Calculated properties

With r2SCAN, we obtain for Ni$_{3}$SeO$_{6}$ (No. 146) (remark: not the ground state) a highest spin moment of any atom of 1.645 μ_B.
Calculations on In2S (Pn-3m) with WC (remark: without LO-TO splitting) yield a highest optical phonon frequency at Γ of 134 cm-1.
Calculations on SbB$_{2}$N$_{3}$ (No. 167) with SCAN yield a calculated energy band gap of 0.00 eV.
Calculations on InAsO4 (P3121) (+1.6% biaxial strain in the (0001) plane) with PBEsol yield a cell volume per atom of 15.3 Å³ per atom.
Calculations on BN (No. 187) (biaxially strained by +1% in the (0001) plane) with GFN1-xTB (tight binding) yield a cell volume per atom of 9.4 Å³ per atom. Experiment gives unstrained BN (F-43m) a volume of 5.91 Å³/atom (diffraction).
With PBEsol, we obtain for ZrGe$_{3}$O$_{8}$ (No. 13) (P2/c-type order, 50% pairs of dissimilar atoms) a configurational energy (C222 ordering taken as zero) of 3.822 meV per atom.
With PBEsol+D3(BJ), we obtain for rock-salt LiH a static dielectric constant ε$_{0}$ of 12.9. In experiments on LiH (Fm-3m), the static permittivity is 12.9.
Calculations on Ga$_{2}$AlPAs$_{2}$ (No. 156) with GFN1-xTB (tight binding) yield a cell volume per atom of 22.8 Å³ per atom.
Calculations on Mg$_{2}$HgZn$_{3}$S$_{6}$ (No. 156) with PBEsol yield a cell volume per atom of 21.3 Å³ per atom.
Calculations on rutile GeO$_{2}$ (under +4.5% shear between [100] and [001]) with GW (G0W0 from PBEsol) yield a calculated energy band gap of 3.66 eV. Experimentally, unstrained GeO2 (rutile, P42/mnm) has a band gap of 4.68 eV.
Calculations on Sn2Si6CGe7 (P3m1) with PET-OMat-S (machine-learned potential) yield a ΔE$_{f}$ of 0.24 eV per atom.
With r2SCAN+D3(BJ), we obtain for Al$_{4}$Se$_{3}$S (No. 156) (biaxially strained by +2.4% in the (0001) plane) a harmonic mean of the directional hole effective masses of 0.529 m_0, an E(ε) − E(0) of 10.50 meV per atom and a mean in-plane stress (negative in compression) of 2.844 GPa.
Calculations on GeSnO$_{3}$ (No. 221) with PBE yield a calculated E$_{g}$^dir of 2.412 eV.
With GFN1-xTB (tight binding), we obtain for NbSi3C4 (P-4m2) a stiffness matrix element C33 of 264.5 GPa, a stiffness matrix element C44 of 83.73 GPa, a Hill-averaged Poisson ratio of 0.294, a speed of sound (longitudinal, polycrystalline) of 8.436 km s⁻¹, a polycrystalline shear wave velocity of 4.559 km s⁻¹ and a Θ$_{D}$ (elastic) of 662.5 K.
Calculations on Y$_{2}$ScInN$_{4}$ (No. 47) with PET-MAD-S 1.6 (machine-learned potential) yield a lowest zone-center optical phonon frequency (negative if imaginary) of 83.46 cm-1.
With PBEsol, we obtain for BaSrMn$_{2}$O$_{6}$ (No. 187) (ferromagnetic (0001) planes stacked antiferromagnetically) a calculated energy band gap of 1.65 eV.
Calculations on Fe$_{3}$AlO$_{6}$ (No. 146) with PBE yield a cell volume per atom of 9.8 Å³ per atom.
With RPBE, we obtain for AuCuIn (No. 216) a ΔE$_{f}$ of -0.02 eV per atom.
Calculations on RbBiF$_{6}$ (No. 148) with r2SCAN yield a ΔE$_{f}$ of -2.40 eV per atom.
With PBEsol, we obtain for Cd$_{2}$ZnS$_{2}$Se (No. 119) (biaxially strained by -1% in the (001) plane) an E(ε) − E(0) of 0.988 meV per atom and a mean in-plane stress (negative in compression) of -0.582 GPa.
With PBE, we obtain for CdZnTe$_{2}$ (No. 115) (remark: doubtful) an average high-frequency dielectric constant of 9.368 and a zero-frequency electronic refractive index (directional average) of 3.061.
With LDA, we obtain for PdIr$_{3}$Ge$_{4}$ (No. 6) (lattice fixed to that of PdNi$_{3}$Ge$_{4}$) a DOS near E$_{F}$ (about ±0.2 eV) of 0.332 states/eV per atom.
With PET-OMAD-S (machine-learned potential), we obtain for SrTiO$_{3}$ (No. 160) a cell volume per atom of 11.8 Å³ per atom. As measured, SrTiO3 (Pm-3m) has a volume of 11.91 Å³/atom (diffraction).
With optB88-vdW, we obtain for BaCdFeH$_{6}$ (No. 216) a calculated energy band gap of 1.51 eV.
Calculations on Ge$_{5}$C$_{7}$ (No. 156) with r2SCAN+rVV10 yield a calculated energy band gap of 0.00 eV.
Calculations on Pb$_{2}$SSe (No. 25) with PBE yield a unit cell dimension a of 4.321 angstrom, a cell length b of 6.117 angstrom, a c-axis length of 4.355 angstrom, a density of 7.580 g/cm³ and a mean NN distance of 2.979 angstrom.
Calculations on BaPbRu2O6 (I-42m) with PBEsol yield a unit cell dimension a of 5.585 angstrom, a c-axis length of 7.935 angstrom, a density of 8.625 g/cm³ and a mean NN distance of 2.115 angstrom.
Calculations on Ga$_{5}$P$_{4}$Sb (No. 82) with MACE-MPA-0 (machine-learned potential) yield a lowest zone-center optical phonon frequency (negative if imaginary) of 88.30 cm-1.
Calculations on ZrTiN$_{2}$ (No. 166) with r2SCAN yield a DOS near E$_{F}$ (about ±0.2 eV) of 0.390 states/eV per atom.
Calculations on an atomically thin sheet of ZnPb$_{2}$O$_{3}$ with HSE06 yield a calculated energy band gap of 3.25 eV.
Calculations on WMo$_{6}$ (No. 148) (biaxially strained by -1% in the (0001) plane) with EAM (force field) yield an E(ε) − E(0) of 4.481 meV per atom and a mean in-plane stress (negative in compression) of -4.598 GPa.
With PET-MAD-S 1.6 (machine-learned potential), we obtain for GaAl$_{2}$Bi$_{3}$ (No. 156) (lattice fixed to that of GaAl$_{2}$Sb$_{3}$) a Hill shear modulus of 24.05 GPa, a Hill Young's modulus E$_{H}$ of 64.24 GPa, a stiffness matrix element C11 of 104.3 GPa, a stiffness matrix element C12 of 48.95 GPa, a stiffness matrix element C13 of 42.13 GPa and a stiffness matrix element C33 of 110.9 GPa.